crystal	symmetry	case	theory	theoretical smallest direct gap [eV]	experimental value
KZnP	-	(112̄0)-oriented slab, roughly 10 angstroms thick, using the ordered phase's crystallographic axes, outermost potassium atoms replaced by rubidium	HSE06	1.801	-
CdZn₃S₄	Pmn2₁, orthorhombic	-	PBEsol	1.655	Cd0.25Zn0.75S (alloy, P63mc): band gap = 3.2 eV (film, optical absorption)